DFT results

formula & symmetry & case & theory & remark & result & measured \\
\hline
TiPtSi & Pnma & -3% biaxial strain in the (001) plane & PBEsol & - & strain energy 30.17 meV per atom; half-trace of the in-plane stress tensor (compression negative) -11.68 GPa & - \\
ScAl3O6 & R3 & uniaxially strained by +2.4% along [0001] & r2SCAN & - & strain energy 5.672 meV per atom; axial stress under uniaxial loading (tensile positive) 8.130 GPa & - \\
ordered Hf0.5Zr0.5O2 & I-4m2 & - & LDA & - & cell volume per atom 13.7 Å³/atom & - \\
Y3ScCu4 & Im-3m & -3% (001) biaxial strain & r2SCAN & - & cell volume per atom 19.2 Å³/atom & - \\
ScV4Cu3O12 & C2/m & - & PBE+U & - & net magnetization 0.00 μB per atom & - \\
simple cubic elemental tin & - & - & PET-OMAD-S (machine-learned potential) & - & cell volume per atom 27.8 Å³/atom & Sn (I41/amd): volume = 27.06 Å³/atom (298 K, diffraction) \\
CrVS4 & P2/m & +2% (001) biaxial strain & PBE & - & net magnetization 0.33 μB per atom & - \\
Ca2Ge (dicalcium germanide) & Fm-3m & - & PET-OMat-S (machine-learned potential) & - & cell volume per atom 31.2 Å³/atom & Ca2Ge (P63mc): volume = 31.39 Å³/atom (diffraction) \\
CaHgOS & P63mc & - & SevenNet-0 (machine-learned potential) & - & incompressibility 68 GPa & - \\
ZrGeO4 (zirconium orthogermanate) & I-4m2 & - & rigid-ion Morse (force field) & doubtful: it relaxed to a cell whose proportions differ from the given one's by over 8% & C44 60.75 GPa; ν_H 0.331; v_L (polycrystal) 7.996 km s⁻¹; transverse acoustic velocity v_T in polycrystalline form 4.020 km s⁻¹; θ_D from elastic constants 581.1 K & - \\
ordered W0.8Mo0.2N & Cm & - & r2SCAN & - & d_min(W–first shell) 2.138 Å; maximum first-shell W–neighbour separation r_max 2.214 Å & - \\
SnSiO4 & C2 & at 4 GPa & r2SCAN & doubtful & hole effective mass m_h* harmonically averaged over directions 3.719 m₀ & - \\
ScPb2TaO6 & Amm2 & +1% uniaxial strain along [001], other dimensions held & PBEsol & without LO-TO splitting & highest phonon wavenumber at q = 0 (without LO–TO splitting) 738 cm^-1 & unstrained ScPb2TaO6 (Fm-3m): highest zone-centre phonon = 823 cm⁻¹ (single crystal, Raman scattering) \\
Pt2Al3 & P-3m1 & under 4 GPa & LDA & - & cell volume per atom 15.3 Å³/atom & - \\
TaInO2 & P-6m2 & - & PW91 & - & cell volume per atom 14.4 Å³/atom & - \\
manganese aluminium boride MAB phase & - & uniaxially strained by +1% along [100] & PET-OMat-S (machine-learned potential) & - & strain energy 1.006 meV per atom; axial stress under uniaxial loading (tensile positive) 3.487 GPa & - \\